BEEF-vdW gives La3LuCo4Sn2 in Amm2, no. 38 a total magnetic moment per atom of 0.23 Bohr magnetons per atom. DSH gives ZrS2 in P6_3mc, no. 186 ((0001) biaxial strain, ε = +0.5%) a calculated minimum direct energy gap of 2.730 eV. DFT-HSE06 predicts that SrNi4O8 in R-3m, no. 166 has a total magnetic moment per atom of 0.15 Bohr magnetons per atom. r2SCAN+rVV10 predicts that SnAs in C2/m, no. 12 has a cell volume per atom of 27.9 Å³ per atom. HSEsol+SOC gives Ta2Cr in I4/mmm, no. 139 a density of states N(E) averaged over approximately EF ± 0.2 eV of 0.733 states/eV per atom and a mean carrier speed at the Fermi energy of 4.789 10⁵ m/s. DFT-r2SCAN gives GaBP2 in P3m1, no. 156 ((11-20) biaxial strain, ε = +1.6%) a lattice strain perpendicular to the (11-20) planes of -0.593 %. PBEsol+D3(BJ) gives C4H10N12O8 in C2/c, no. 15 (under an applied pressure of 6 GPa) a directionally averaged hole effective mass (harmonic mean) of 1.984 m₀. OFR2 predicts that Mn3FePt4 in P4/mmm, no. 123 (remark: not the ground state) has a density of states N(E) averaged over approximately EF ± 0.2 eV of 0.486 states/eV per atom, a degree of spin polarisation around EF of -42.88 % and a maximum local spin moment of 3.944 μ_B. DFT-PBEsol predicts that ilmenite-type MgSnO3 in R-3 has a bulk modulus of 152 GPa. DFT-r2SCAN gives Ag2In2GaSn3 in C222, no. 21 (remark: doubtful: the k-mesh, or the interpolation on it, may be too coarse) a unit-cell parameter a of 6.172 Å, a unit-cell edge length b of 8.940 Å, a lattice parameter c of 6.760 Å, a mean nearest-neighbor separation of 3.086 Å, a smallest first-neighbour distance of gallium of 3.086 Å and a longest Ga–neighbour distance in the first coordination sphere of 3.380 Å. rVV10 predicts that C9H8BrNO in P-1, no. 2 (under an applied pressure of 6 GPa) (remark: without LO-TO splitting) has a highest-frequency Γ mode without LO–TO splitting of 3182 cm^-1. DFT-PBEsol gives Fe3Ni in Pm-3n a cell volume per atom of 11.2 Å³ per atom. HSE06+D3 gives SeS in P1, no. 1 (+3% biaxial (001) strain at constant perpendicular cell length) a mean nearest-neighbor separation of 2.144 Å, a smallest first-neighbour distance of sulfur of 2.032 Å and a longest S–neighbour distance in the first coordination sphere of 2.207 Å. OFR2 predicts that CeNiSi in I4_1md, no. 109 has a density of states N(E) averaged over approximately EF ± 0.2 eV of 1.425 states/eV per atom. rVV10 gives V2MoTe6 in C2/m (-0.75% uniaxial strain along [100]) a cell volume per atom of 26.1 Å³ per atom. M06-SX predicts that La3PbN2 in I4/mmm, no. 139 has a calculated band gap of 0.00 eV. PET-OMat-S (machine-learned potential) gives Pt3PdGe4 in Pm a bulk modulus of 137 GPa. DFT-r2SCAN gives CoNiSi2 in Pmn2_1, no. 31 a longest Co–neighbour distance in the first coordination sphere of 2.354 Å. DFT-PBEsol predicts that FeSbP in Pmn2_1, no. 31 (remark: without LO-TO splitting) has a highest-frequency Γ mode without LO–TO splitting of 422 cm^-1. DFT-PBEsol gives Mn3Ge in P63/mmc an E_form of -0.10 eV per atom. rev-vdW-DF2 gives Co7Ni5 in Pmm2, no. 25 a total magnetic moment per atom of 1.19 Bohr magnetons per atom. DFT-HSE06 predicts that Mn2Au4Pd3 in C2/m, no. 12 (keeping the Mn2Au4Cu3 lattice) has a total magnetic moment per atom of 1.03 Bohr magnetons per atom. GLLB-SC gives epsilon-In2S3 (ε_[0001] = -0.75%, uniaxial) a calculated band gap of 1.63 eV. When unstrained In2S3 (beta, tetragonal, I41/amd) is measured, the band gap is 2.0 eV (single crystal, optical absorption). DD-r2SCANH predicts that Sc2GeO5 in C2/c (-2% uniaxial strain along [010]) has a calculated minimum direct energy gap of 7.622 eV.